{"compound": "WSnS4", "space_group": "Imma", "system": "under biaxial strain of -1% in the (001) plane", "method": "DFT (PBEsol)", "first-shell S bond distance (max.) [angstrom]": 2.625, "perpendicular strain ε_⊥ along the (001) normal [%]": 0.646}
{"compound": "CaAgGaSb2", "space_group": "P3m1", "system": "under biaxial strain of -2% in the (0001) plane", "method": "DFT (PBEsol)", "V/N [Å³/atom]": 25.5}
{"compound": "Cd2SeTe", "space_group": "P3m1", "system": "under biaxial strain of +1.6% in the (0001) plane", "method": "PET-OMAD-S+D3(BJ) (machine-learned potential)", "V/N [Å³/atom]": 30.6}
{"compound": "NaCuO", "space_group": "P4/mmm", "method": "MACE-MPA-0 (machine-learned potential)", "V/N [Å³/atom]": 15.0, "expt.": "NaCuO (I4/m): volume 15.31 Å³/atom (diffraction)"}